Crystal & Space group & experiment & Method & Result \\
\hline
MgHfIrPt & F$\bar{4}$3m, #216 & - & r²SCAN & orbital-resolved DOS at E$_{F}$ for Hf 5d (eV⁻¹ per Hf atom) 0.43; orbital-resolved DOS at E$_{F}$ for Ir 5d (eV⁻¹ per Ir atom) 0.49; orbital-resolved DOS at E$_{F}$ for Pt 5d (eV⁻¹ per Pt atom) 0.35 \\
SrAu$_{4}$ & C2/m, #12 & - & r²SCAN & B$_{0}$ 80 GPa \\
Pr$_{3}$Co$_{3}$Ga & Cmcm, #63 & - & r²SCAN & average Pr Bader charge 1.13 e; average Co Bader charge -0.90 e; average Ga Bader charge -0.69 e \\
Sc$_{4}$CuZn$_{2}$Ga & R$\bar{3}$m, #166 & - & r²SCAN & NN Sc–Cu separation 2.81 Å; NN Sc–Zn separation 2.81 Å; NN Sc–Ga separation 2.88 Å \\
Rb2ZnSeS & P21/m & - & HSE06 & calculated E$_{gap}$ 2.25 eV \\
NH$_{4}$MoO$_{3}$(IO$_{3}$) & Pna2$_{1}$, #33 & - & r²SCAN+U & ⟨V$_{Bader}$⟩(N) 16.5 Å³; ⟨V$_{Bader}$⟩(H) 2.7 Å³; ⟨V$_{Bader}$⟩(Mo) 9.0 Å³; ⟨V$_{Bader}$⟩(I) 15.5 Å³; ⟨V$_{Bader}$⟩(O) 15.6 Å³ \\
Na$_{2}$CuCrF$_{7}$ & Pnma, #62 & - & r²SCAN+U & NN Cr–F separation 1.90 Å; NN Cu–F separation 1.90 Å; NN Na–F separation 2.22 Å \\
Ag$_{6}$Al & I4/mmm, #139 & - & r²SCAN & absorptive part of the interband relative permittivity at 0.5 eV 107; absorptive part of the interband relative permittivity at 0.75 eV 57; absorptive part of the interband relative permittivity at 1 eV 29; absorptive part of the interband relative permittivity at 1.25 eV 13; absorptive part of the interband relative permittivity at 1.5 eV 7.2; absorptive part of the interband relative permittivity at 2 eV 8.1 \\
Mn$_{2}$WAl & P4/mmm, #123 & - & r²SCAN & bare intraband plasma frequency ħω_p 2.82 eV; lowest-energy plasmon 21.16 eV; localized surface plasmon resonance quality factor −ε$_{1}$/ε$_{2}$ at 633 nm 0.21; solar-weighted absorptance of an optically thick sample 39 %; visible light transmission (VLT) through a 10 nm film 20 %; spectral width of the hyperbolic regime 0.00 eV \\
Pd$_{5}$Au$_{6}$Zn & Immm, #71 & - & r²SCAN & N(E$_{F}$) 0.31 per eV per atom \\
hafnium silicon selenide & P4/nmm, #129 & - & r²SCAN & absorptive part of the interband relative permittivity at 0.5 eV 63; absorptive part of the interband relative permittivity at 0.75 eV 18; absorptive part of the interband relative permittivity at 1 eV 7.7; absorptive part of the interband relative permittivity at 1.25 eV 5.3; absorptive part of the interband relative permittivity at 1.5 eV 6.0; absorptive part of the interband relative permittivity at 2 eV 7.0 \\
Rh$_{5}$Ge$_{2}$As & Pbam, #55 & - & r²SCAN & orbital-resolved DOS at E$_{F}$ for Rh 4d (eV⁻¹ per Rh atom) 0.54; orbital-resolved DOS at E$_{F}$ for Ge 4s (eV⁻¹ per Ge atom) 0.020; orbital-resolved DOS at E$_{F}$ for Ge 4p (eV⁻¹ per Ge atom) 0.13; orbital-resolved DOS at E$_{F}$ for As 4s (eV⁻¹ per As atom) 0.025; orbital-resolved DOS at E$_{F}$ for As 4p (eV⁻¹ per As atom) 0.13 \\
Ni$_{2}$CuGe$_{4}$ & R$\bar{3}$m, #166 & - & r²SCAN & main component V$_{zz}$ of the EFG tensor at Ni 0.18 ×10²¹ V/m²; quadrupole asymmetry parameter for nickel 0.00; magnitude of the Ni quadrupole coupling constant 0.694 MHz; highest NQR transition frequency for Ni 0.347 MHz; main component V$_{zz}$ of the EFG tensor at Cu -5.13 ×10²¹ V/m²; quadrupole asymmetry parameter for copper 0.00 \\
K2ZrGe2O7 & C2/c & - & r²SCAN & electron band mass 0.52 mₑ \\
BaAg$_{2}$Nb$_{2}$O$_{7}$ & Imm2, #44 & - & r²SCAN & calculated direct band gap 1.80 eV \\
Rb3KI4 & P2/c & - & r²SCAN+rVV10 & NN K–I separation 3.55 Å; NN Rb–I separation 3.61 Å \\
Ni$_{5}$SbSe$_{2}$ & I4/mmm, #139 & - & r²SCAN+rVV10 & shear modulus of elasticity 33.2 GPa; elastic modulus 83.6 GPa; Poisson ratio (ν) 0.26; ρ$_{calc}$ 7.81 g cm⁻³; bulk modulus (K) 53.3 GPa; universal elastic anisotropy (A$_{U}$) 0.78 \\
GaHf$_{4}$S$_{8}$ & F$\bar{4}$3m, #216 & - & r²SCAN & average Ga Bader charge 1.14 e; average Hf Bader charge 2.11 e; average S Bader charge -1.19 e \\
Hg$_{3}$Tl$_{6}$Se$_{2}$S & C2/m, #12 & - & r²SCAN+rVV10 & average volume per atom 29.8 A^3/atom \\
tantalum diphosphide & C2/m, #12 & - & r²SCAN & elastic stiffness C44 149 GPa; elastic stiffness C55 119 GPa; elastic stiffness C66 107 GPa; elastic stiffness C15 -4.7 GPa; elastic stiffness C25 17.7 GPa; elastic stiffness C35 -2.1 GPa \\
Eu$_{3}$Rh$_{8}$B$_{6}$ & Fmmm, #69 & - & r²SCAN & volume magnetization μ$_{0M}$ 1.01 T; spin polarization P at the Fermi energy 55 % \\
B₂Ir₅Sc₂Zn & #127 & - & r²SCAN & average volume per atom 13.3 A^3/atom \\
SrNiIrAs$_{2}$ & I$\bar{4}$m2, #119 & - & r²SCAN & optical dielectric constant (real part, 633 nm) -1.2; imaginary part of the dielectric function at 633 nm 11 \\
CaGeP & P4/nmm & - & r²SCAN & elastic stiffness C11 86.7 GPa; elastic stiffness C12 53.0 GPa; elastic stiffness C13 15.1 GPa; elastic stiffness C33 137 GPa; elastic stiffness C44 12.8 GPa; elastic stiffness C66 52.6 GPa \\
ZrRhP & Pnma, #62 & - & r²SCAN & unscreened plasma frequency 0.97 eV; root-mean-square Fermi velocity 2.84 ×10⁵ m/s; bulk resistivity × electron mean free path 164 ×10⁻¹⁶ Ω m²; ω$_{p}$,min 0.94 eV; highest plasma frequency ω$_{p}$ in any direction 1.03 eV; figure of merit ρλ along the optimal transport axis 154 ×10⁻¹⁶ Ω m² \\
ScZr$_{3}$In & Cmcm, #63 & - & r²SCAN & site-resolved magnetic moment (Sc) 0.08 μ_B \\
GdAuSnTe3 & Cmcm & - & r²SCAN+rVV10 & main component V$_{zz}$ of the EFG tensor at Gd -6.93 ×10²¹ V/m²; quadrupole asymmetry parameter for gadolinium 0.43; magnitude of the Gd quadrupole coupling constant 213 MHz; highest NQR transition frequency for Gd 110 MHz; main component V$_{zz}$ of the EFG tensor at Sn 4.93 ×10²¹ V/m²; quadrupole asymmetry parameter for tin 0.47 \\
Pd$_{15}$P$_{2}$ & R$\bar{3}$, #148 & - & r²SCAN & ⟨V$_{Bader}$⟩(Pd) 15.5 Å³; ⟨V$_{Bader}$⟩(P) 10.6 Å³ \\
Cs$_{2}$SrVCl$_{6}$ & Fm$\bar{3}$m, #225 & - & r²SCAN+U+rVV10 & magnetic moment 0.00 μB per atom \\
Zn$_{5}$Se$_{4}$S & R3m, #160 & - & r²SCAN & ⟨V$_{Bader}$⟩(Zn) 14.3 Å³; ⟨V$_{Bader}$⟩(Se) 30.4 Å³; ⟨V$_{Bader}$⟩(S) 27.7 Å³ \\
ScCuAg & P4/nmm, #129 & - & r²SCAN & calculated E$_{gap}$ 0.00 eV \\
osmium diselenide & Pa$\bar{3}$, #205 & volume 17.52 Å³/atom (diffraction) & r²SCAN & average volume per atom 17.8 A^3/atom \\